formula  space group  system  functional  remark  result  experiment
cubic BiK₃  -  -  DFT-PBE  -  mean electron effective mass 0.05 m_e  -
wurtzite HgS  P6₃mc  -  DFT-PBEsol  doubtful  mean linear thermal expansion coefficient at 300 K 2.959 10⁻⁶/K; thermal expansion coefficient across the c axis at 300 K 0.733 10⁻⁶/K  HgS (P3121): linear thermal expansion coefficient = 18.1 10⁻⁶/K (in the basal plane, 293 to 473 K); HgS (zincblende, F-43m): linear thermal expansion coefficient = 7.7 10⁻⁶/K (300 K)
cubic V-W compound VW₃  Fm3̄m  -  DFT-PBEsol  -  density of states within about 0.4 eV of the Fermi level 0.451 states/eV per atom; shear modulus (Hill average) 128.5 GPa; Young's modulus (Hill average) 336.9 GPa; highest zone-centre vibration of the computed cell 285.5 cm⁻¹; energy of mixing from V and W in the Im-3m structure -85.68 meV/atom; Poisson's ratio (Hill average) 0.310  -
tetragonal barium zinc silicide BaZn₂Si₂  I4/mmm  -  DFT (LDA)  -  volume 19 Å³/atom  -
YGaN2  P3m1  -  MACE-MPA-0 (machine-learned potential)  -  formation energy -0.9 eV/atom  -
Cs2TeI6  Fm-3m  +2.4% biaxial strain in the (001) plane, other dimensions held  SevenNet-l3i5 (machine-learned potential)  -  energy relative to the unstrained cell 2.621 meV/atom; mean in-plane stress, positive in tension 0.327 GPa  -
rhombohedral Ru-Rh compound RuRh  R3̄m  -  DFT-PBEsol  -  resistivity times mean free path, ρλ (in the basal plane) 3.860 10⁻¹⁶ Ω m²; resistivity times mean free path, ρλ (along c) 4.769 10⁻¹⁶ Ω m²  -
cubic Zn₄SeO₃  P4̄3m  -  DFT-PBEsol  -  volume 14 Å³/atom  -
alpha-Sn  Fd-3m  +4.5% biaxial strain in the (001) plane  GFN1-xTB (tight binding)  -  energy relative to the unstrained cell 23.78 meV/atom; mean in-plane stress, positive in tension 2.446 GPa  -
cubic Mg-Ag-Bi compound MgAgBi  F4̄3m  lattice parameters set to MgAgSb values  DFT-PBEsol  -  density of states within about 0.2 eV of the Fermi level 0.190 states/eV per atom; mean Fermi velocity 8.595 10⁵ m/s  -
tetragonal BAlN₂  P4̄m2  -  PET-OMAD-S (machine-learned potential)  -  formation energy -1.1 eV/atom  -
rock-salt ScN  Fm-3m  -  DFT-r2SCAN  -  volume 11 Å³/atom  volume = 10.94 Å³/atom (diffraction)
hexagonal Ru-Pt compound Ru₃Pt  P6̄m2  -  DFT-PBEsol  -  density of states within about 0.2 eV of the Fermi level 0.800 states/eV per atom; mean Fermi velocity 5.078 10⁵ m/s; Drude plasma energy (mean over directions) 6.797 eV; Drude plasma energy (in the basal plane) 7.531 eV; Drude plasma energy (along c) 5.017 eV; resistivity times mean free path, ρλ (mean over directions) 6.299 10⁻¹⁶ Ω m²  -
cubic Ag  Fm3̄m  -  DFT-r2SCAN  -  volume 17 Å³/atom  volume = 16.87 Å³/atom (diffraction)
tetragonal magnesium zinc oxide Mg₂ZnO₃  I4/mmm  -  DFT-PBEsol  -  lattice constant a 2.997 Å; lattice constant c 12.68 Å; density 4.725 g/cm³; mean distance to the nearest neighbour 2.106 Å; shortest distance from O to its first shell of neighbours 2.099 Å; longest distance from O to its first shell of neighbours 2.131 Å  -
trigonal Rh-Ag-Cu compound RhAgCu₂  P3m1  -  DFT-PBE  -  calculated band gap 0.0 eV  -